At the HSE06+D3(BJ) level, a neutral Se vacancy (site 5 of 5) in Nb2Se9 (C2/c) (44-atom cell) shows a calculated widest gap near the Fermi level of 1.419 eV and a calculated gap between filled and empty levels of 1.419 eV.
Measurements on InSe (P63/mmc) find a band gap of 1.34 eV (as the energy of the lowest free exciton, at 17 K, by optical absorption, on a single crystal). According to RS-DDH, a Ga atom occupying an In lattice site (Ga_In) in β-InSe (substituted fraction x = 1/16) has a calculated widest gap near the Fermi level of 1.332 eV and a calculated gap between filled and empty levels of 1.332 eV.
According to r2SCAN, a Ga atom occupying an In lattice site (Ga_In) (site 3 of 4) in ordered In₀.₅Al₀.₅P₀.₈₇₅As₀.₁₂₅ (Pm) (substituted fraction x = 1/8) has a calculated widest gap near the Fermi level of 1.608 eV and a calculated gap between filled and empty levels of 1.608 eV.
According to HSE06, a neutral Li interstitial in AuGa5Te8 (P-42m) (28-atom cell) has a calculated widest gap near the Fermi level of 0.813 eV and a calculated gap between filled and empty levels of 0.000 eV.